DFT results

KCa$_2$Cd$_2$As$_3$ (space group No. 166) | DFT-r2SCAN (remark: doubtful: the gap is so narrow that the bands may be inverted) | m$_e$*: 0.03 m_0
HfAg$_2$In (space group No. 216) | DFT-PBEsol | lowest optical phonon frequency at Γ (imaginary shown as negative): 99.89 cm⁻¹ | total EPC strength λ: 0.549 | electron mean free path λ (300 K): 4.317 nm
W$_3$TaGeSi$_7$ (space group No. 99) | rVV10 | heat of formation: -0.16 eV per atom
MgHg$_2$Pb$_2$S$_5$ (space group No. 44) | DFT-HSE06 | crystallographic density D$_x$: 5.781 g/cm3 | mean nearest-neighbour distance: 2.622 Å | a-axis lattice constant: 4.271 Å | length of lattice vector b: 4.278 Å | lattice parameter c: 31.45 Å | average nearest-neighbor distance at the 4-coordinate Pb site: 2.834 Å
CuGaSiO4 (space group Imma) | MACE-MPA-0 (machine-learned potential) | bulk modulus: 140 GPa
Li$_2$ScTlS$_2$Se$_2$ (space group No. 1), -2.25% uniaxial strain along [010] | DFT-PBEsol | average volume per atom: 24.3 A^3/atom
Hg$_3$In$_3$As$_2$PSe$_3$ (space group No. 8), +1.5% biaxial strain in the (010) plane | DFT-r2SCAN | average volume per atom: 28.9 A^3/atom
BaAg$_2$Sn$_2$ (space group No. 139), -0.75% biaxial strain in the (100) plane | DFT-PBEsol | lattice parameter c: 11.28 Å | crystallographic density D$_x$: 7.616 g/cm3 | mean nearest-neighbour distance: 2.941 Å | shortest Sn–neighbor distance in the first coordination shell: 2.760 Å | longest Sn bond length in the first coordination shell: 2.847 Å | out-of-plane strain ε$_⊥$ for the (100) orientation: 0.513 % [observed: unstrained BaAg2Sn2 (ThCr2Si2 type, I4/mmm): a = 4.81, c = 11.35 Å (X-ray diffraction), density 7.47 g/cm³ (X-ray density, X-ray diffraction)]
Y3AgGa2 (space group P4/mmm) | DFT-PBEsol (remark: without LO-TO splitting) | top zone-centre optical mode: 167 cm⁻¹
gamma-KNO$_3$ | vdW-DF-cx | theoretical VBM–CBM gap: 2.78 eV
RbTlO (space group No. 160) | HSE12s+SOC (remark: without LO-TO splitting) | top zone-centre optical mode: 352 cm⁻¹
ZnGeP$_2$ (space group No. 21) | DFT-PBEsol (remark: doubtful: the gap is so narrow that the bands may be crossed or inverted) | theoretical VBM–CBM gap: 0.12 eV [observed: ZnGeP2 (chalcopyrite, I-42d): band gap 2.2 eV (298 K)]
ScZnAg2 (space group P4mm), on the lattice of ScAuAg2 | vdW-DF2 | average DOS within approximately ±0.2 eV of the Fermi level: 0.764 states/eV per atom | average electron speed at the Fermi level: 3.066 10⁵ m/s
LaAuAs (space group No. 156) | DFT-PBEsol | average DOS within approximately ±0.2 eV of the Fermi level: 0.682 states/eV per atom | average electron speed at the Fermi level: 3.625 10⁵ m/s | Voigt–Reuss–Hill shear modulus: 42.28 GPa | VRH Young's modulus: 109.7 GPa | C$_{11}$: 174.3 GPa | C$_{12}$: 74.24 GPa
ZrIr$_2$As$_2$ (space group No. 139) | DFT-PBEsol | average volume per atom: 17.0 A^3/atom
Fe$_5$Ni (space group No. 123) | r2SCAN+SOC (remark: not the ground state) | average DOS within approximately ±0.2 eV of the Fermi level: 0.698 states/eV per atom | largest atomic spin magnetic moment: 2.822 μB | maximum on-site orbital magnetic moment (absolute value): 0.042 μB
MgYCu$_2$ (space group No. 225) | DFT (LDA) | average DOS within approximately ±0.2 eV of the Fermi level: 0.781 states/eV per atom | average electron speed at the Fermi level: 4.657 10⁵ m/s
Sc$_5$YN$_6$ (space group No. 10) | DFT-HSE06 | theoretical lowest direct bandgap: 0.926 eV | directionally averaged hole effective mass (harmonic mean): 0.339 m_0
K$_2$TlAsCl$_6$ (space group No. 146), -0.8% biaxial strain in the (11-20) plane | DFT-r2SCAN (remark: without LO-TO splitting) | top zone-centre optical mode: 258 cm⁻¹
Ta$_3$W$_2$ (space group No. 166) | DFT-PBEsol | average DOS within approximately ±0.2 eV of the Fermi level: 0.834 states/eV per atom
CrTiSiC$_3$ (space group No. 156), on the lattice of WTiSiC3 | DFT-r2SCAN | average DOS within approximately ±0.2 eV of the Fermi level: 0.163 states/eV per atom | electron spin polarization in an energy window around E$_F$: 99.67 % | largest atomic spin magnetic moment: 1.971 μB
Ba5Ta4O15 (space group P-3m1), +2% biaxial strain in the (0001) plane | DFT-PBEsol | average volume per atom: 14.5 A^3/atom [observed: unstrained Ba5Ta4O15 (P-3m1): volume 14.23 Å³/atom (diffraction)]
HfTa$_3$Nb$_4$ (space group No. 123) | DFT-r2SCAN | heat of formation: 0.05 eV per atom
Sc$_4$AsS$_4$ (space group No. 87) | DFT-PBEsol (remark: without LO-TO splitting) | top zone-centre optical mode: 312 cm⁻¹
SiSTe (space group P21/c) | r2SCAN+rVV10 | average volume per atom: 29.1 A^3/atom
TiSnTe$_4$ (space group No. 156), +1.5% biaxial strain in the (0001) plane | rVV10 | average DOS within approximately ±0.2 eV of the Fermi level: 0.687 states/eV per atom | energy relative to the unstrained structure: 2.415 meV/atom | mean biaxial stress (tension positive): 0.848 GPa
orthorhombic Ti$_3$Sn | MS-B86bl | average DOS within approximately ±0.2 eV of the Fermi level: 0.965 states/eV per atom
V$_6$CuAu (space group No. 200) | DFT-HSE06 | electron spin polarization in an energy window around E$_F$: 45.44 % | largest atomic spin magnetic moment: 0.666 μB
BaTiN2 (space group I-42d) | SevenNet-0+D3(BJ) (machine-learned potential) | C$_{44}$: 35.00 GPa | ν (Hill average): 0.367 | longitudinal wave velocity of the polycrystalline aggregate: 4.960 km s⁻¹ | speed of sound (shear waves, polycrystal): 2.273 km s⁻¹ | Debye temperature (elastic): 296.5 K
Sc$_3$As$_2$ (space group No. 166) | DFT-HSE06 | bulk modulus: 71 GPa
ordered SnS$_{0.2}$Te$_{0.8}$ (space group No. 166) | MACE-MPA-0 (machine-learned potential) | lowest optical phonon frequency at Γ (imaginary shown as negative): -37.27 cm⁻¹
ordered In$_{0.5}$Ga$_{0.5}$Te (space group No. 156), -2.4% biaxial strain in the (0001) plane | DFT (LDA) | theoretical lowest direct bandgap: 0.576 eV